Computed values

Calculations on AlGaN2 (space group #156) (P3m1-ordered, unlike-pair fraction 12%) with PBE yield a density of 4.625 g/cm³, a mean distance to the nearest neighbour of 1.926 Å, a lattice constant a of 3.173 Å and a lattice constant c of 20.54 Å. Calculations on C2TaTi (space group #123) with PET-MAD-S 1.6 (machine-learned potential) yield a volume of 10.7 Å³/atom. With PBE, we obtain for CCdSSi (space group #156) (uniaxial strain ∥ [0001]: -1.5%) a hole mass (harmonic mean over directions) of 0.473 m_e, an energy relative to the unstrained cell of 3.201 meV/atom and a uniaxial stress, positive in tension of -4.306 GPa. With PBEsol, we obtain for B4FeNiW4 (space group #12) (-1.5% equibiaxial strain in (100)) a lattice constant a of 8.462 Å, a lattice constant b of 3.118 Å, a lattice constant c of 8.266 Å, a density of 14.88 g/cm³, a mean distance to the nearest neighbour of 2.076 Å and a shortest distance from Ni to its first shell of neighbours of 2.071 Å. Calculations on AsGaInN (space group #160) (-1.2% equibiaxial strain in (0001)) with PBE yield a density of states within about 0.2 eV of the Fermi level of 0.317 states/eV per atom, an energy relative to the unstrained cell of 1.179 meV/atom and a mean in-plane stress, positive in tension of -0.855 GPa. With PBE, we obtain for FeMnNaO4 (space group #74) (remark: not the ground state) a magnetic moment of 1.03 μB/atom. With PBEsol, we obtain for NaLuS2 (space group R-3m) a computed smallest direct gap of 3.067 eV. Calculations on Al5P3Sb2 (space group R3m) with PET-MAD-S 1.6 (machine-learned potential) yield a shear modulus (Hill average) of 35.53 GPa, a Young's modulus (Hill average) of 90.25 GPa, an elastic constant C11 of 114.5 GPa, an elastic constant C12 of 40.62 GPa, an elastic constant C13 of 35.36 GPa and an elastic constant C33 of 137.7 GPa. Calculations on CN3Zr4 (space group #65) (uniaxial strain ∥ [001]: -2%) with PBEsol yield a density of states within about 0.2 eV of the Fermi level of 0.278 states/eV per atom. Calculations on bismuth oxide iodide (space group #62) with PBEsol+D3 yield a volume of 24.4 Å³/atom. Measurements on BiOI (P4/nmm) find a volume of 24.34 Å³/atom (295 K, diffraction). Calculations on Al5BiSb4 (space group #160) with PBEsol yield a computed band gap of 0.87 eV. Calculations on Al4As3P4Sb3 (space group #160) with PBE+D3(BJ) (remark: doubtful: it includes the strain energy of another functional's geometry) yield a formation energy of -0.12 eV/atom. Calculations on InN2Sc (space group #156) with revTPSS yield an electron effective mass of 0.17 m_e. Calculations on InF3 (space group R-3c) (started as R-3c) with PBEsol yield a computed band gap of 4.19 eV. Experiment gives it a band gap of 8.2 eV. Calculations on CdHgSe2 (space group #156) with Stillinger-Weber (force field) (remark: without LO-TO splitting) yield a highest zone-center phonon of 249 cm-1. Calculations on AlB3P4 (space group #215) (uniaxial strain ∥ [111]: +4.5%) with HSE06 yield a computed smallest direct gap of 1.285 eV. Calculations on GaPb3 (space group #194) (+1% equibiaxial strain in (0001)) with PBE yield a density of states within about 0.2 eV of the Fermi level of 0.574 states/eV per atom and a mean in-plane stress, positive in tension of 0.718 GPa. With HSE06, we obtain for rhombohedral BFO (space group #161) (P = 3 GPa) a computed band gap of 3.24 eV. Calculations on AgAuSn8 (space group #21) (+1.5% equibiaxial strain in (001)) with PBEsol yield a longest distance from Ag to its first shell of neighbours of 2.908 Å and a strain normal to the (001) plane of -1.890 %. Calculations on bismuth scandate (space group #161) with PBE yield a density of 7.111 g/cm³, a mean distance to the nearest neighbour of 2.113 Å, a lattice constant a of 5.780 Å, a lattice constant c of 14.62 Å and a mean distance from the Sc site to its 6 nearest neighbours of 2.143 Å. Calculations on MoReS2Te2 (space group Imm2) (+1% biaxial strain in the (001) plane) with PBEsol yield a lattice constant a of 7.021 Å, a lattice constant b of 7.304 Å, a lattice constant c of 10.05 Å, a density of 7.751 g/cm³, a mean distance to the nearest neighbour of 2.485 Å and a shortest distance from Mo to its first shell of neighbours of 2.341 Å. With rev-vdW-DF2, we obtain for HfPdSe4 (space group #10) (+3% equibiaxial strain in (100)) a longest distance from Pd to its first shell of neighbours of 2.624 Å and a strain normal to the (100) plane of -3.457 %. With LDA, we obtain for beryllium chloride (space group #72) (same cell size and shape as BeBr2) a hole mass (harmonic mean over directions) of 3.679 m_e. With AM05, we obtain for SnSi7 (space group P-43m) (+1% biaxial strain in the (001) plane) (remark: without LO-TO splitting) a highest zone-center phonon of 468 cm-1.